DFT results

formula & symmetry & method & remark & calculated energy band gap [eV] & lab value \\
\hline
AgCd$_2$GaS$_4$ & #31 & DD-RSH-CAM with spin-orbit coupling & - & 2.8 & optical gap 2.15 eV (orthorhombic, 300 K) \\
Ag$_2$MgSiS$_4$ & #82 & HSE06 & - & 2.9 & - \\
Ba$_2$Hf$_3$O$_8$ & #12 & DD-r²SCANH with spin-orbit coupling & - & 7.0 & - \\
Cs$_{24}$Pr$_7$CrO$_{24}$ & #8 & r²SCAN0 & 4f levels left out & 1.6 & - \\
Ga$_{15}$CrSi$_{16}$O$_{48}$ & #8 & HSE06 & - & 3.0 & - \\
MnFe$_8$Ga$_7$Te$_8$O$_{48}$ & #5 & HSE06 & - & 2.1 & - \\
Ba$_3$Si$_6$O$_{12}$N$_2$ & #147 & HSE06 & - & 6.3 & optical gap 5.25 eV (powder, Tauc plot with exponent 1/2, diffuse reflectance) \\
LaCoSbO & #129 & r2SCAN & - & 0.0 & - \\
Ba3Co(CN)3 & P63/m & HSE06 & - & 1.2 & - \\
Ga$_2$BiP & #122 & HSEsol & - & 0.6 & - \\
Sr$_2$GeSe$_4$ & #62 & HSE06 & - & 2.9 & Sr2GeSe4 (Ama2): band gap 2.0 eV (optical) \\
CuAu-ordered GaAs$_{0.5}$P$_{0.5}$ & #115 & G0W0 with spin-orbit coupling & - & 2.0 & GaAs0.5P0.5 (alloy, F-43m): band gap 2.0 eV (300 K) \\
Y$_2$ZrN$_3$ & #12 & r2SCAN & - & 0.0 & - \\
Sr$_8$MgMn$_{15}$Sb$_{16}$ & #8 & HSE06 & - & 0.8 & - \\
PbBiO(AsO$_4$) & #2 & HSE06 & - & 4.3 & - \\
Mo$_{24}$Si$_7$P & #204 & PBEsol & - & 0.0 & - \\